First-principles data

Calculations on In2GaAl3N6 [Cm, #8] with PBEsol yield an effective mass of electrons of 0.20 m_0.

With PBEsol, we obtain for CaHfMoO6 [P312, #149] (remark: without LO-TO splitting) a highest-frequency Γ mode without LO–TO splitting of 744 cm^-1.

Calculations on HfSnS4 [Pc, #7] with PET-OMat-S (machine-learned potential) yield a minimum optical phonon frequency ω_min at the Γ point (imaginary modes negative) of 58.37 cm^-1.

With PET-OMat-S (machine-learned potential), we obtain for metacinnabar (mercury(II) sulfide) an average volume per atom of 27.0 A^3/atom. When it is measured, the volume is 25.05 Å³/atom (diffraction).

Calculations on MgGa2S2Se2 [C2, #5] (+0.75% biaxial strain in the (001) plane) with HSE06@PBE yield a theoretical bandgap energy of 3.22 eV.

Calculations on ordered ScIn0.5Ga0.5O3 [R3, #146] (R3 order with 62% unlike pairs) with PBE0 (remark: doubtful: it includes the strain energy of another functional's geometry) yield an energy per atom referenced to the R3-ordered phase with 100% unlike pairs of 5.345 meV atom⁻¹.

Calculations on ordered Ge2.5Si0.5N4 [R-3m, #166] (-0.8% biaxial strain in the (0001) plane) with PBEsol yield a strain-induced change in total energy of 2.511 meV atom⁻¹ and a half-trace of the in-plane stress tensor (compression negative) of -5.210 GPa.

Calculations on ZrVRe [Imma, #74] with PET-OMAD-S (machine-learned potential) yield a Hill shear modulus of 43.38 GPa, a VRH-averaged elastic modulus E of 120.5 GPa, a ν_VRH of 0.388, a polycrystalline longitudinal elastic wave velocity v_l of 4.654 km/s, a shear sound speed (polycrystalline) of 1.988 km/s and an elastic Debye temperature θ_D of 262.4 K.

With PBEsol, we obtain for zinc-blende cadmium(II) selenide [F-43m, #216] a Hill shear modulus of 15.35 GPa, a VRH-averaged elastic modulus E of 41.94 GPa, an elastic modulus C11 of 63.84 GPa, an elastic modulus C12 of 46.40 GPa and an elastic modulus C44 of 22.41 GPa. Experimentally, CdSe (F-43m) has a Young's modulus of 53 GPa (film, on GaSb (211)B substrate, nanoindentation). Experimentally, CdSe (P63mc) has a shear modulus of 15.29 GPa (polycrystal, 295 K, from pulse-echo speeds of sound).

With PBE0@PBE, we obtain for a sheet of ordered As2Se1.5S1.5 (+2% uniaxial strain along a shortest lattice vector) a theoretical bandgap energy of 3.25 eV.

Calculations on LuAgTa4O12 [P-1, #2] with PET-MAD-S 1.6 (machine-learned potential) yield an average volume per atom of 13.5 A^3/atom.

Calculations on ordered Mg0.5Cd0.5GeO2 [Pm, #6] with mBJ yield a theoretical bandgap energy of 2.91 eV.